First-principles data

rVV10 run on Nb2WSi2 in P4/mbm, (100) surface, 9.8 Å film finished: work function = 4.59 eV
GGA-PBEsol run on triclinic ScAlTa2O8 in P1 finished: alloy formation enthalpy from the P21 parent compounds ScTaO4 and AlTaO4 = -5.583 meV atom⁻¹
GGA-PBEsol run on tetragonal Zr4PtGa(100) slab in I422, 6.7 Å film finished: work function = 3.48 eV
r²SCAN run on orthorhombic TaNb2W4Mo in Pmmm finished: electronic density of states near the Fermi level (within about 0.4 eV) = 0.511 states/eV per atom
r2SCAN+SOC run on cubic ZrAuGa(110) slab in F-43m, 17.6 Å film (remark: doubtful: it includes the strain energy of another functional's geometry) finished: surface formation energy = 1.92 J/m²
HISS+SOC run on monoclinic CsKO(001) slab in C2/m, 20.3 Å film (remark: doubtful: it includes the strain energy of another functional's geometry) finished: surface formation energy = 0.14 J/m²
r²SCAN run on Ta2WC3 in I4/mmm, (110) surface, 8.8 Å film finished: theoretical E_g = 0.00 eV
GGA-PBEsol run on tetragonal MnCo4(110) slab in I4/m, 3.9 Å film finished: electronic density of states near the Fermi level (within about 0.2 eV) = 1.220 states/eV per atom, spin polarization P close to the Fermi level = -35.95 %, maximum local spin moment = 2.691 Bohr magnetons
r²SCAN run on La8Ru3Pt2 in P-1, neutral Pt-on-Ru antisite (6-fold site), 26-atom cell finished: electronic density of states near the Fermi level (within about 0.4 eV) = 0.714 states/eV per atom
HSE12 run on Nb2CrMn in P4/mmm, neutral Cr vacancy, 32-atom cell finished: electronic density of states near the Fermi level (within about 0.4 eV) = 0.485 states/eV per atom
r2SCAN-L run on monoclinic K4AuCuAs2 in C2/m, neutral interstitial Cu (Cu(i)), 32-atom cell finished: theoretical largest spacing between adjacent energy levels near the Fermi level = 0.846 eV, theoretical energy separation between the highest filled and lowest empty states = 0.000 eV
r²SCAN run on Nb2CP MAX phase finished: cell parameter a = 3.304 Å, lattice parameter c = 11.54 Å, theoretical density = 6.964 g/cm3, mean nearest-neighbour (NN) spacing = 2.315 Å, minimum nearest-neighbour distance = 2.227 Å; vs measured: a = 3.28, c = 11.5 Å (powder), density 7.09 g/cm³ (theoretical density from lattice parameters)
r²SCAN run on monoclinic Hf2Mo3Si4(010) slab in P21/c, 10.0 Å film finished: mean nearest-neighbour (NN) spacing = 2.512 Å, film thickness t from the outermost nuclear positions = 8.565 Å, minimum nearest-neighbour distance = 2.368 Å
r²SCAN run on monoclinic La4GeP2Se in P2/m, neutral O interstitial (O(i)), 32-atom cell finished: electronic density of states near the Fermi level (within about 0.4 eV) = 0.261 states/eV per atom
r²SCAN run on monoclinic InGaAlP3 in Pm, Si at the Ga position (Si(Ga)) (site 1 of 2), 1 in 4 (remark: doubtful) finished: energy of substitution = 1.65 eV
HSE run on tetragonal BeCdO2(110) slab in I-42d, 8.2 Å film finished: surface formation energy = 0.91 J/m²
optB88-vdW run on tetragonal CaY2As2 in P4/mbm finished: electronic density of states near the Fermi level (within about 0.2 eV) = 0.282 states/eV per atom
r2SCAN+rVV10 run on orthorhombic V2IrRh5 in Amm2 finished: electronic density of states near the Fermi level (within about 0.4 eV) = 0.652 states/eV per atom
GGA-PBEsol run on Zr2TaSe6, neutral vacancy on the Ta sublattice (V(Ta)) in a sheet, 36-atom cell, from the pure elements finished: E_form = 4.13 eV
HISS run on monoclinic WMoS2Te2 in P2/m, isolated sheet, 1 layer (remark: doubtful) finished: CBM depth below vacuum = 3.07 eV
r2SCAN+SOC run on monoclinic Ca5Ag in C2/m, neutral vacancy on the Ca sublattice (V(Ca)) (10-fold site), 36-atom cell finished: electronic density of states near the Fermi level (within about 0.4 eV) = 0.996 states/eV per atom
MACE-MPA-0 (machine-learned potential) run on trigonal Zr6CoSe2 in P31m, neutral interstitial Se (Se(i)), 27-atom cell, from the pure elements (remark: doubtful) finished: E_form = 1.34 eV
r2SCAN+rVV10 run on tetragonal Pb3Sn2SeTe4(110) slab in I4/mmm, 6.3 Å film finished: surface formation energy = 0.27 J/m²
GGA-PBEsol run on tetragonal SrNiAgGe(100) slab in P4/nmm, 4.0 Å film finished: surface formation energy = 0.94 J/m²
r2SCAN+SOC run on tetragonal W2B in I4/mcm, Ga at the B position (Ga(B)), 1 in 8 finished: energy of substitution = 2.35 eV
PET-OMat-S+D3(BJ) (machine-learned potential) run on trigonal ScSiTe3 in P-31m, isolated sheet, 2 layers finished: energy of cleavage = 0.40 J/m²
SG4 run on rhombohedral Ag4Cu3Al(11-20) slab in R3m, 7.0 Å film finished: electronic density of states near the Fermi level (within about 0.2 eV) = 0.285 states/eV per atom
MACE-MPA-0+D3(BJ) (machine-learned potential) run on NaSeAsS in Cc, Mg substituting for Na, 1 in 8 finished: energy of substitution = -0.79 eV
HSE12s run on orthorhombic WPt5(010) slab in Cmmm, 17.6 Å film finished: electronic density of states near the Fermi level (within about 0.2 eV) = 0.688 states/eV per atom
SevenNet-l3i5 (machine-learned potential) run on BaSr3Ir2O8 in Amm2 finished: Γ-point frequency of the computational cell's topmost phonon branch = 662.2 cm⁻¹
sX-LDA run on monoclinic Pb4SnS2Se3 in Cm finished: theoretical minimum vertical band gap = 0.317 eV
AM05 run on triclinic Cu3AgPb2Te6 in P1 (remark: doubtful: it includes the strain energy of another functional's geometry) finished: alloy formation enthalpy from the Imm2 parent compounds Cu2PbTe3 and Ag2PbTe3 = 0.313 meV atom⁻¹